Computed values

| compound | symmetry | case | lab value | theory | remark | mean atomic volume [A^3/atom] |
|---|---|---|---|---|---|---|
| SnGe<sub>2</sub>Se<sub>3</sub> | #71 | - | - | GGA-PBEsol | - | 23.0 |
| C15 Ni<sub>2</sub>Zr | - | - | volume = 13.78 Å³/atom (diffraction) | vdW-DF-cx | - | 13.6 |
| Mn-Rh-Co compound MnRh<sub>6</sub>Co | #187 | - | - | GGA-PBE | - | 13.6 |
| Y-Sc compound YSc | #187 | uniaxially strained by -0.75% along [0001] | - | PET-MAD-S 1.6 (machine-learned potential) | - | 29.2 |
| ordered Ge<sub>0.75</sub>Sn<sub>0.25</sub> | #65 | - | - | MACE-MPA-0 (machine-learned potential) | - | 22.1 |
| lithium metaarsenite | #166 | - | - | GGA-PBE | - | 10.9 |
| alpha-cesium lead iodide | - | - | CsPbI3 (Pnma): volume = 44.51 Å³/atom (295 K, diffraction) | vdW-DF-cx | - | 49.9 |
| strontium magnesium iron oxide Sr<sub>3</sub>MgFe<sub>2</sub>O<sub>6</sub> | #123 | - | - | PET-OMat-S (machine-learned potential) | - | 14.3 |
| WMo3S2Se6 | P3m1 | - | - | GFN1-xTB (tight binding) | doubtful: it relaxed to a cell whose proportions differ from the given one's by over 8% | 19.1 |
| GeSb2S4 | R3m | at 3 GPa | - | vdW-DF-C09 | - | 21.6 |
| delta-Al<sub>3</sub>Pd<sub>2</sub> | - | - | - | r2SCAN meta-GGA | - | 15.9 |
| Al<sub>2</sub>B<sub>2</sub>N<sub>3</sub>Sb | #38 | - | - | GGA-PBEsol | - | 14.2 |
| cobalt aluminide | #12 | -2% (010) biaxial strain | - | GGA-PBE | - | 11.8 |
| ordered HgSe<sub>0.25</sub>Te<sub>0.5</sub>S<sub>0.25</sub> | #39 | -2.25% (001) biaxial strain | - | SevenNet-0 (machine-learned potential) | - | 32.4 |
| barium yttrium tantalate | #225 | - | - | r2SCAN meta-GGA | - | 15.2 |
| sodium lithium chromium fluoride NaLiCrF<sub>5</sub> | #2 | - | - | PBE+U | - | 12.7 |